Simulation summary

At the PBEsol0 level, rhombohedral AlInO3 in R-3 shows a computed direct band gap of 5.184 eV.
According to HSE06@PBE, a sheet of WMoO6 (+1% uniaxial strain in its plane, at right angles to a shortest lattice vector) has a computed direct band gap of 4.090 eV.
According to PBE0@PBE, tetragonal GeO2 (ε_[001] = -1.2%, uniaxial) has a computed direct band gap of 4.318 eV. In experiments on unstrained GeO2 (rutile, P42/mnm), the band gap is 4.68 eV (10 K, optical absorption).
At the HSE06 level, a free-standing 2D crystal of ordered Zr0.5Ti0.5S3 shows a computed direct band gap of 1.518 eV.
According to PBE, marcasite-type RuSb2 in Pnnm (remark: doubtful: the gap is so narrow that the bands may be crossed or inverted) has a computed direct band gap of 0.466 eV. In experiments on it, the smallest direct gap is 0.79 eV (orthorhombic marcasite-type, single crystal, along c, infrared reflectivity).
At the HSE06@PBE level, trigonal Cd2ZnSe3 in P3m1 shows a computed direct band gap of 1.338 eV. In the lab, Cd2ZnSe3 (alloy, P63mc) shows a band gap of 1.99 eV (295 K, photoluminescence).
At the HSE06 level, trigonal Zn2PCl in P3m1 (+0.75% (0001) biaxial strain) shows a computed direct band gap of 0.460 eV.
According to HSE06@PBE, tetragonal Na2HgO2 in I4/mmm (+0.8% (001) biaxial strain) has a computed direct band gap of 3.307 eV.
At the HSE06@PBE level, Cd3F2Br4 in I4/mmm (+1.6% biaxial strain in the (001) plane) shows a computed direct band gap of 2.886 eV.
At the PBEsol level, monoclinic Sn2As2O7 in P21/c shows a computed direct band gap of 2.145 eV.
According to GW (G₀W₀@PBEsol), rock-salt PbSe in Fm-3m has a computed direct band gap of 0.591 eV. In experiments on it, the smallest direct gap is 0.29 eV (rocksalt, 300 K, direct).
At the GW (G₀W₀@PBE) level, trigonal GeSi2 in P3m1 (ε_[0001] = +2%, uniaxial) shows a computed direct band gap of 1.825 eV.
At the r2SCAN level, rhombohedral GeSb2SeTe3 in R3m shows a computed direct band gap of 0.390 eV.
According to HSE06, SnSSe in P-3m1 has a computed direct band gap of 1.495 eV.
According to AM05, tetragonal HfSiO4 in P-4m2 (at a pressure of 20 GPa) has a computed direct band gap of 2.636 eV.
At the PBE+D3(BJ) level, trigonal ordered InTe0.25Se0.25S0.5 in P3m1 shows a computed direct band gap of 0.168 eV.
According to PBE+D3(BJ), Hf3ZrSe8 in C2/m (+2% biaxial strain in the (100) plane) has a computed direct band gap of 0.402 eV.
At the PBEsol level, orthorhombic YIn2N3 in Immm shows a computed direct band gap of 0.418 eV.
According to GW (G₀W₀@LDA), zinc-blende InP in F-43m (+1.5% uniaxial strain along [110], other dimensions held) has a computed direct band gap of 1.034 eV. Experimentally, unstrained InP (F-43m) has a band gap of 1.34 eV (298 K).
According to GW (G₀W₀@PBE), tetragonal ordered Hf0.5Zr0.5O2 in P-4m2 has a computed direct band gap of 6.019 eV.
According to revPBE, monoclinic H2CdGeO4 in Pm (-0.5% (001) biaxial strain) has a computed direct band gap of 1.492 eV.
According to GFN1-xTB (tight binding), hexagonal ordered Mo0.5W0.5S2 in P-6m2 (remark: doubtful: it relaxed to a cell whose proportions differ from the given one's by over 8%) has a computed direct band gap of 1.123 eV. Experiment gives Mo0.5W0.5S2 (alloy, 2H, P63/mmc) a smallest direct gap of 1.94 eV (80 K, reflectance spectroscopy).
At the PBE level, trigonal ordered In0.5Al0.5N in P3m1 (+1.5% equibiaxial strain in (0001), other strain components zero) shows a computed direct band gap of 0.859 eV. Experiment gives In0.5Al0.5N (alloy, wurtzite, P63mc) an optical gap of 2.56 eV (film, sputtered on sapphire, degenerate n-type 10^20-10^21 cm-3, Burstein-Moss shifted).
According to PBE0, trigonal Ti2Si3C5 in P3m1 has a computed direct band gap of 2.655 eV.
According to HSE06, Pb4Sn2Ta2O13 in Imm2 has a computed direct band gap of 3.000 eV.
At the LDA level, orthorhombic Mg6SeTe5 in Cmmm (+2.4% (001) biaxial strain) shows a computed direct band gap of 0.196 eV.
At the HSE06 level, HgZnSe2 in P63mc shows a computed direct band gap of 0.471 eV.
At the PBEsol level, w-BN in P63mc (ε_[11-20] = +2%, uniaxial) shows a computed direct band gap of 7.934 eV. Experiment gives BN (hexagonal (h-BN), P63/mmc) a smallest direct gap of 6.45 eV (film, doped, 300 K, photocurrent excitation spectroscopy).
At the PBE level, a free-standing 2D crystal of WTe2 (+1.5% in-plane biaxial strain) shows a computed direct band gap of 0.917 eV.
According to PBEsol, monoclinic Ge2Sc2Se2Te3 in Cm has a computed direct band gap of 0.996 eV.
At the r2SCAN+rVV10 level, orthorhombic ordered GeSe0.5Te0.5 in Pmn21 shows a computed direct band gap of 0.786 eV.
According to HSE06@PBE, C in Fd-3m (+1% biaxial strain in the (001) plane) has a computed direct band gap of 6.654 eV. As measured, unstrained C (diamond, Fd-3m) has a smallest direct gap of 7.4 eV (300 K).